Computed values

Formula; Symmetry; Case; Method; Remark; Result; expt.
hcp Fe; P63/mmc; -; TPSS; doubtful; "electronic DOS in a window of about ±0.2 eV centered on the Fermi energy 1.233 states/eV per atom; mean magnitude of the group velocity on the Fermi surface 3.560 10⁵ m/s"; -
LuScTi2O7; #15; -; DFT (r2SCAN); -; computed band gap 4.06 eV; -
Sc3TaO7; #20; -; DFT-PBEsol; -; average electron effective mass 1.58 m₀; -
SrMgCuBi2; #156; -; DFT (LDA); -; electronic DOS in a window of about ±0.2 eV centered on the Fermi energy 0.445 states/eV per atom; -
HfPt3S8; C2/m; -; DFT (LDA); -; average electron effective mass 0.46 m₀; -
W5MoN6; #187; -; PET-OMat-S (machine-learned potential); -; B0 362 GPa; -
Si6Ge5C; Cm; +5.4% shear strain between [001] and [010]; LAK; -; computed band gap 0.65 eV; -
ordered ZnS0.5Se0.5; #156; ε_biax = -3.6% in the (0001) plane; DFT (r2SCAN); doubtful; strain energy per atom 27.57 meV per atom; -
FeCoPtNi; #25; +0.8% strain applied along the [010] axis; DFT-PBEsol; -; magnetic moment per atom 1.36 Bohr magnetons per atom; unstrained FeCoPtNi (alloy, Fm-3m): saturation moment per atom = 1.452 μB (50 K, isothermal magnetization)
rock-salt KCl; Fm-3m; -; GW (G0W0@PBEsol); -; computed band gap 8.10 eV; band gap = 8.5 eV (NaCl structure, approximate value)
MgTiGeO5; Amm2; +1.5% biaxial strain in the (100) plane; PET-OMat-S (machine-learned potential); -; "strain energy per atom 5.008 meV per atom; mean in-plane stress σ∥ (positive = tensile) 4.652 GPa"; -
ordered Mg0.5Zn0.5Te; #8; -; PET-OMat-S (machine-learned potential); -; total energy minus that of the Cm configuration in which 58% of pairs are unlike 5.901 meV per atom; -
FeCr2S2Se2; #12; -; MACE-MPA-0 (machine-learned potential); -; B0 49 GPa; -
TiSn2HfO8; #2; -; MS2; doubtful: it includes the strain energy of another functional's geometry; heat of formation -2.51 eV per atom; -
ordered Hf0.8Ti0.2Se2; -; freestanding sheet, +2% in-plane biaxial strain; DFT (r2SCAN); -; computed direct band gap 0.628 eV; -
Mg2Co3Pd3C2; #115; same cell size and shape as Mg2Co3Ni3C2; SCAN; doubtful: a missing or small moment may come from starting with too little spin, or none; electronic DOS in a window of about ±0.2 eV centered on the Fermi energy 0.425 states/eV per atom; -